[DFT-r2SCAN] HfZrO4 (Pc), Mg on Hf's site next to a vacancy of O, an ordered alloy: pairing energy (isolated defects minus complex) for Mg(Hf)^2- + Va(O)^2+ -> (Mg(Hf)–Va(O))^0 = 1.44 eV, pairing energy (isolated defects minus complex) for Mg(Hf)^2- + Va(O)^1+ -> (Mg(Hf)–Va(O))^1- = 0.77 eV, pairing energy (isolated defects minus complex) for Mg(Hf)^2- + Va(O)^0 -> (Mg(Hf)–Va(O))^2- = 0.14 eV, pairing energy (isolated defects minus complex) for Mg(Hf)^2- + Va(O)^2- -> (Mg(Hf)–Va(O))^4- = -0.47 eV
[r2SCAN+rVV10] 1T-ZrSe2 (P-3m1), (0001) surface, ending in Se over Zr, from the bulk band edges: valence band maximum below the vacuum level = 5.89 eV [observed: ZrSe2 (P-3m1): ionisation energy = 6.12 eV (single crystal, (001) face, photoemission)]
[r2SCAN+rVV10] InSbF4 (P21/c, No. 14): exfoliation energy = 17.2 meV Å⁻², E_exfoliation = 70 meV per atom, E_exf (unrelaxed layer) = 21.4 meV Å⁻²
[r2SCAN with HSE06 band edges] marcasite-type FeSe2 (Pnnm, No. 58), Br replacing Se (BrSe), in the growth that favours it most: formation energy in the +1 charge state with the Fermi level at the valence band maximum = 1.40 eV, formation energy in the 0 charge state with the Fermi level at the valence band maximum = 2.25 eV, formation energy in the -1 charge state with the Fermi level at the valence band maximum = 3.57 eV